First-principles data

At the MACE-MPA-0 (machine-learned potential) level, RbVCl3 (P63/mmc) (remark: not the ground state) shows an atomic volume of 26.7 A^3/atom. Experimentally, RbVCl3 (P63/mmc) has a volume of 25.77 Å³/atom (diffraction).
According to MS-PBEl, SrCu4In (F-43m) has a density of electronic states g(E) within roughly 0.2 eV on either side of the Fermi level of 0.443 states/eV per atom.
According to vdW-DF, CaNb2O6 (C2/m) (+0.5% biaxial strain in the (001) plane) has an atomic volume of 14.6 A^3/atom. When unstrained CaNb2O6 (Pbcn) is measured, the volume is 12.41 Å³/atom (diffraction).
At the PBEsol+DMFT level, lanthanum rhodium telluride (LaRhTe) (F-43m, #216) shows a maximum dynamically screened moment of a d shell in the paramagnetic state of 0.027 μB and a max. instantaneous d moment of 1.115 μB.
At the hybrid DFT (HSE06) level, the Hf-Ti-Mn compound HfTi4Mn (C2/m, #12) shows a computed energy band gap of 0.00 eV.
According to PBEsol+DMFT, NiSnO3 (R-3) has a maximum dynamically screened moment of a d shell in the paramagnetic state of 1.887 μB and a max. instantaneous d moment of 1.919 μB.
According to PET-OMAD-S (machine-learned potential), Al7 Bi2 P3 Sb2 (R3m, #160) has a bulk modulus B_0 of 58 GPa.
According to hybrid DFT (HSE06), hafnium niobium indium carbide (HfNbInC) (P-3m1, #164) has an E_f of -0.70 eV atom⁻¹.
At the DFT-PBEsol level, the Ti-Nb-Mo-Pt compound TiNbMoPt (F-43m, #216) (remark: without LO-TO splitting) shows a top zone-centre optical mode of 228 cm^-1.
According to r2SCAN0, Cd4STe3 (P3m1) has a computed energy band gap of 2.00 eV.
According to OFR2, As1 N1 Ti2 (P6_3/mmc, #194) (lattice parameters set to Ti2NP values) has a density of electronic states g(E) within roughly 0.2 eV on either side of the Fermi level of 0.302 states/eV per atom.
According to r2SCAN+D3(BJ), strontium calcium iodide (SrCaI4) (P2/m, #10) (+2% (100) biaxial strain) (remark: without LO-TO splitting) has a top zone-centre optical mode of 186 cm^-1.
According to hybrid DFT (HSE06), Ag2 O4 Si1 Zn1 (I-42m, #121) has a computed direct band gap of 2.358 eV.
According to DFT-PBEsol, titanium gallium nitride (Ti2GaN) (P6_3/mmc, #194) has an E_f of -1.35 eV atom⁻¹.
According to DFT (r2SCAN), bismuth aluminum gallium oxide (Bi4Al3GaO12) (P-1, #2) (lattice parameters set to Y4Al3GaO12 values) has a lowest q = 0 optical phonon frequency ν_opt (minus sign if imaginary) of 65.85 cm^-1.
According to DFT-PBEsol, Ca2 La2 O2 S3 (C2/m, #12) (remark: doubtful: it relaxed to a cell whose proportions differ from the given one's by over 8%) has a computed energy band gap of 2.09 eV.
According to hybrid DFT (HSE06), tungsten oxide (WO3) (P2_1/c, #14) ([001], [010] shear strain component = +3.6%) (remark: without LO-TO splitting) has a top zone-centre optical mode of 1109 cm^-1.
At the DFT (r2SCAN) level, Ge1 Hf1 O3 (R3m, #160) shows a ρ of 7.138 g cm⁻³, an average nearest-neighbor distance ⟨d_NN⟩ of 1.983 Å, a lattice parameter a of 5.762 Å, a c lattice constant of 7.259 Å and an average distance from the Ge site to its 3 nearest neighbors of 1.977 Å.
At the TASK level, S1 Se2 Sn4 Te1 (Pmm2, #25) (remark: doubtful: the gap is so narrow that the bands may be inverted) shows an effective mass of electrons of 0.15 m₀.
At the SevenNet-0 (machine-learned potential) level, the Ba-La-Cu-Bi compound BaLaCu2Bi2 (P-3m1, #164) shows a Voigt–Reuss–Hill shear modulus of 15.20 GPa, an E_Hill of 41.04 GPa, an elastic stiffness c11 of 82.05 GPa, an elastic stiffness c12 of 47.72 GPa, an elastic stiffness c13 of 32.95 GPa and an elastic stiffness c33 of 46.15 GPa.
According to SevenNet-l3i5+D3(BJ) (machine-learned potential), zinc mercury lead oxide (ZnHgPb2O6) (R3, #146) has an E_f of -0.88 eV atom⁻¹.
According to GLLB-SC, zinc telluride (ZnTe) (P6_422, #181) (-2.4% [1-100] uniaxial strain, lateral dimensions fixed) has a computed direct band gap of 1.070 eV. In experiments on unstrained ZnTe (F-43m), the band gap is 2.26 eV (298 K).
At the hybrid DFT (HSE06) level, PdGeS4 (P2/m) (remark: doubtful: it includes the strain energy of another functional's geometry) shows an E_f of -0.26 eV atom⁻¹.
According to DFT (r2SCAN), lead zinc sulfide (Pb2ZnS3) (Cmcm, #63) has an atomic volume of 23.7 A^3/atom.